crystal  space group  case  functional  remark  result  expt.
Ag3 Ni5  Fmmm, No. 69  uniaxially strained by -2.4% along [100]  DFT-r2SCAN  -  mean atomic volume 13 Å³ per atom  -
Al3 La1 Pd4  C2/m, No. 12  (0001) in-plane biaxial strain of +1%  DFT-HSE06  -  calculated energy band gap 0.0 eV  -
AlO (aluminum monoxide)  Imm2, No. 44  -3% (010) biaxial strain, out-of-plane dimension fixed  vdW-DF2  -  hole eff. mass (directional harmonic avg.) 1.477 m₀; strain energy 23.29 meV atom⁻¹; average in-plane stress (σxx + σyy)/2 (tensile > 0) -8.496 GPa  -
Hf3 S5 Te3 Zr1  P3m1, No. 156  -  DFT (LDA)  -  average DOS within approximately ±0.4 eV of the Fermi level 0.289 states/eV per atom  -
MnO  R-3m  -2.4% biaxial strain in the (0001) plane  DFT-PBEsol  -  cell parameter a 3.071 Å; length of lattice vector c 7.491 Å; density ρ 5.775 g/cm³; mean NN distance 2.169 Å; shortest O–neighbor distance in the first coordination shell 2.169 Å; longest O–neighbour distance in the first coordination sphere 2.169 Å  unstrained MnO (NaCl type, rhombohedrally distorted, R-3m): a = 4.45 Å; unstrained MnO (manganosite, Fm-3m): density = 5.365 g/cm³ (from cell volume)
Ge3 Pt4 V1  I4/mmm, No. 139  -  DFT (LDA)  -  formation energy from the elements -0.2 eV atom⁻¹  -
CaSi2 (calcium disilicide)  P4_2/mnm, No. 136  -  HSE12s  -  calculated energy band gap 0.0 eV  CaSi2 (6-layer polytype, R-3m): band gap = 0 eV (metallic, no gap)
C1 Ge1 Y3  Pm-3m, No. 221  -  PET-OMat-S (machine-learned potential)  -  Voigt–Reuss–Hill shear modulus 62.86 GPa; polycrystalline Young's modulus (Hill) 149.9 GPa; elastic constant C11 191.7 GPa; elastic constant C12 26.01 GPa; elastic constant C44 52.20 GPa; Poisson's ratio (Hill) 0.193  -
NbMnPd6  P4/mmm  at 10 GPa  SevenNet-l3i5 (machine-learned potential)  -  Voigt–Reuss–Hill shear modulus 75.00 GPa; polycrystalline Young's modulus (Hill) 200.4 GPa; elastic constant C11 269.4 GPa; elastic constant C12 161.1 GPa; elastic constant C13 171.7 GPa; elastic constant C33 292.3 GPa  -
Sc4Ni3In  R-3m  -  DFT-PBEsol  -  formation energy from the elements -0.5 eV atom⁻¹  -
Y8ON  C2  +3% biaxial strain in the (010) plane  DFT-r2SCAN  -  cell parameter a 12.07 Å; lattice parameter b 5.168 Å; length of lattice vector c 10.85 Å; density ρ 4.075 g/cm³; mean NN distance 2.199 Å; shortest N–neighbor distance in the first coordination shell 2.199 Å  -
Cs1 Gd1 O2  P6_3/mmc, No. 194  -  DFT-PBEsol  -  largest on-site spin moment 6.771 μ_B  -
MgAu4P2  P42/mnm  -  DFT-r2SCAN  -  mean atomic volume 19 Å³ per atom  -
Au8 Rh1  I4/mmm, No. 139  uniaxially strained by -3% along [001]  DFT-r2SCAN  -  average DOS within approximately ±0.2 eV of the Fermi level 0.522 states/eV per atom; strain energy 0.991 meV atom⁻¹; longitudinal stress in uniaxial tension (+) or compression (−) -0.637 GPa  -
C7H13Cl2N  P2_12_12_1, No. 19  under 0.5 GPa  HSE06+D3(BJ)  doubtful: the cell isn't fully relaxed  calculated energy band gap 6.5 eV  -
Ag3AsSe3  R3c  -0.75% biaxial strain in the (0001) plane  HSE06@PBE  -  calculated Eg (direct) 1.885 eV  -